{"formula": "orthorhombic strontium stannate", "sg": "Pnma, No. 62", "case": "(0 0 1) surface, thickness t = 5.8 Å", "xc": "PBE", "ionization energy [eV]": 5.22, "observed": "SrSnO3 (Pnma): ionisation energy 7.923 eV (film, 11 nm, in situ UPS)"}
{"formula": "trigonal TiMoN2", "sg": "P-3m1, No. 164", "case": "neutral molybdenum-on-titanium antisite, 36-site supercell, all Δμ = 0 relative to the elemental phases", "xc": "PET-MAD-S 1.6 (machine-learned potential)", "defect formation energy [eV]": 2.40}
{"formula": "B3 aluminum arsenide", "case": "(1 1 0) surface, thickness t = 22.3 Å", "xc": "PBE+D4", "ionization energy [eV]": 5.38, "observed": "AlAs (F-43m): ionisation energy 6 eV"}
{"formula": "orthorhombic TiNiSi2", "sg": "Pmn2_1, No. 31", "case": "(1 0 0) surface, thickness t = 7.6 Å", "xc": "PBEsol", "density of states within about 0.2 eV of the Fermi level [states/eV per atom]": 0.465}
{"formula": "HfZrS4", "case": "freestanding sheet", "xc": "BLYP", "ionization energy [eV]": 6.21}
{"formula": "orthorhombic MoVS4", "sg": "Pmma, No. 51", "case": "freestanding sheet, number of layers: 1", "xc": "LDA", "energy of formation [eV/atom]": -1.04}
{"formula": "CSi3", "sg": "Pm", "case": "In substituting for Si (site 9 of 9), 1 in 18", "xc": "GFN1-xTB (tight binding)", "density of states within about 0.4 eV of the Fermi level [states/eV per atom]": 0.117}
{"formula": "monoclinic Ge2SiN4", "sg": "Cc, No. 9", "case": "neutral germanium-on-silicon antisite, 28 atoms/cell", "xc": "PBE", "mean outward shift of the defect site's first shell of neighbours [Å]": 0.100, "largest shift of a host atom [Å]": 0.106}
{"formula": "rock-salt scandium nitride", "sg": "Fm-3m, No. 225", "case": "(0 0 1) surface, thickness t = 11.3 Å", "xc": "PBE", "ionization energy [eV]": 3.56}
{"formula": "hexagonal-diamond germanium", "sg": "P6_3/mmc, No. 194", "case": "neutral germanium interstitial, 48 atoms/cell", "xc": "r²SCANh", "remark": "doubtful", "net spin moment of the cell [μB]": 2}
{"formula": "monoclinic Ta2Nb4C3", "sg": "Cm, No. 8", "case": "neutral missing tantalum atom (site 2 of 2), 27 atoms/cell", "xc": "LDA", "mean outward shift of the defect site's first shell of neighbours [Å]": 0.087, "largest shift of a host atom [Å]": 0.091}
{"formula": "Li4AlTaO6", "sg": "Amm2", "xc": "LDA", "remark": "doubtful: it includes the strain energy of another functional's geometry", "energy of formation [eV/atom]": -2.80}